First-principles data

formula; space group; case; theory; remark; result; experimental value
W3SeS5; -; 2D slab; optB88-vdW; doubtful: the cell and its end members may not have kept one structure; alloy formation energy referenced to the corresponding WS2 and WSe2 sheets 0.050 meV per atom; -
Ga6SeS5; -; 2D slab; HSEsol; doubtful; IP 6.7 eV; -
LuPd3; Pm-3m; -; LDA; doubtful; density of electronic states g(E) within roughly 0.4 eV on either side of the Fermi level 0.529 states/eV per atom; -
tetragonal ZrSiO4; I-4m2; -; SevenNet-0 (machine-learned potential); -; volume 12 Å3/atom; ZrSiO4 (I41/amd): volume = 10.95 Å³/atom (diffraction)
tetragonal K2AgBiSb2; P-4m2; -; PBEsol; -; density of electronic states g(E) within roughly 0.4 eV on either side of the Fermi level 0.150 states/eV per atom; -
Hf2As2BrI; Pmm2; sheet, 2 layers; PBE+D3(BJ); -; "mean nearest-neighbour distance 2.705 angstrom; distance between the outermost atomic planes 14.10 angstrom; average spacing between neighboring layers 8.115 angstrom"; -
rhombohedral Si7C3Ge4; R3m; -; PET-OMat-S (machine-learned potential); -; E_form 0.4 eV per atom; -
2H-MoS2; P63/mmc; Bi atom occupying a Mo lattice site (Bi_Mo), on 1 of 8 sublattice sites; PBE+D3(BJ); -; "a 3.254 angstrom; lattice constant c 11.87 angstrom; average bond length at the dopant site (6 nearest neighbors) 2.619 angstrom; volume change per atom 5.074 %"; -
monoclinic TaMoS2Se2; Cm; 2D slab, thickness of 2 layers; PBE+D3(BJ); doubtful; vacuum work function 5.7 eV; -
Mg4InSb; R-3m; (11-20) surface, 9.5 Å film; PBEsol; doubtful; density of electronic states g(E) within roughly 0.2 eV on either side of the Fermi level 0.135 states/eV per atom; -
orthorhombic ordered Ga0.6Al0.4P0.4As0.6(100) surface; Imm2; slab thickness = 4.0 Å; LDA; doubtful: it includes the strain energy of another functional's geometry; surface energy σ 0.8 J/m^2; -
trigonal ScCuS2(11-20) surface; P3m1; slab thickness = 3.7 Å; HSEsol; -; computed bandgap 2.8 eV; bulk ScCuS2 (P3m1): band gap = 1.8 eV (optical absorption)